Simulation summary

With mBJ, we obtain for PbHgS2 (#156) (remark: doubtful) a reciprocal of the direction-averaged inverse hole effective mass of 0.889 m₀.
With LDA, we obtain for wurtzite indium(III) phosphide (#186) a reciprocal of the direction-averaged inverse hole effective mass of 0.145 m₀, a G_VRH of 33.94 GPa, a Young's modulus (Voigt–Reuss–Hill average) of 87.98 GPa, an elastic stiffness constant C11 of 120.9 GPa and an elastic stiffness constant C12 of 52.81 GPa. Experimentally, InP (F-43m) has a shear modulus of 34.3 GPa (isotropic average of measured elastic constants) and a Young's modulus of 89 GPa. Experimentally, InP (P63mc) has a hole mass of 0.81 m_e (nanostructure, along c, magneto-photoluminescence up to 29 T).
With mBJ, we obtain for NaLiNb2O6 (#146) (+1.2% (0001) biaxial strain) a reciprocal of the direction-averaged inverse hole effective mass of 3.617 m₀.
With r²SCAN, we obtain for Pb3Zr2SnO9 (#6) a reciprocal of the direction-averaged inverse hole effective mass of 0.829 m₀.
With LAK, we obtain for Hf2SnSiO8 (#119) (-3% (001) biaxial strain) a reciprocal of the direction-averaged inverse hole effective mass of 1.464 m₀, an energy difference ΔE with respect to the unstrained lattice of 28.54 meV atom⁻¹ and a mean in-plane stress σ∥ (positive = tensile) of -12.64 GPa.
With GLLB-SC, we obtain for MgZnO2 (#8) a reciprocal of the direction-averaged inverse hole effective mass of 1.097 m₀.
With LDA (VWN), we obtain for AuCl (gold monochloride) (#138) a reciprocal of the direction-averaged inverse hole effective mass of 0.688 m₀.
With PBE, we obtain for Ga3Al3P5As (#25) (-0.5% uniaxial strain parallel to [100]) a reciprocal of the direction-averaged inverse hole effective mass of 0.273 m₀, an energy difference ΔE with respect to the unstrained lattice of 0.226 meV atom⁻¹ and a tension-positive uniaxial stress of -0.631 GPa.
With r²SCAN, we obtain for GaZnInO4 (R3m) (remark: doubtful) a reciprocal of the direction-averaged inverse hole effective mass of 1.202 m₀.
Calculations on LaLu3O6 (#156) with PBEsol yield a reciprocal of the direction-averaged inverse hole effective mass of 1.223 m₀.
With AM05, we obtain for YScTa2O8 (P2) (+1.6% biaxial strain in the (001) plane, other dimensions held) (remark: doubtful) a reciprocal of the direction-averaged inverse hole effective mass of 2.173 m₀.
Calculations on a 2D form of Sn3SSe5 (isotropic in-plane strain of +2%) with GLLB-SC yield a reciprocal of the direction-averaged inverse hole effective mass of 0.435 m₀.
Calculations on La2Ti2O7 (Cmc21) with PBE (remark: doubtful) yield a reciprocal of the direction-averaged inverse hole effective mass of 4.164 m₀.
Calculations on Sn5S3Se2 (#44) with PBE (remark: doubtful: the k-points may have missed a band edge, or a crossing of bands) yield a reciprocal of the direction-averaged inverse hole effective mass of 0.189 m₀.
Calculations on Sr2HfPbO6 (#225) with r²SCAN yield a reciprocal of the direction-averaged inverse hole effective mass of 1.280 m₀, a G_VRH of 80.81 GPa, a Young's modulus (Voigt–Reuss–Hill average) of 206.2 GPa, an elastic stiffness constant C11 of 293.4 GPa and an elastic stiffness constant C12 of 83.01 GPa.
With PBE+D3(BJ), we obtain for ScTaCl8 (#3) (+6.75% shear, axes [010] and [100]) (remark: doubtful) a reciprocal of the direction-averaged inverse hole effective mass of 2.151 m₀.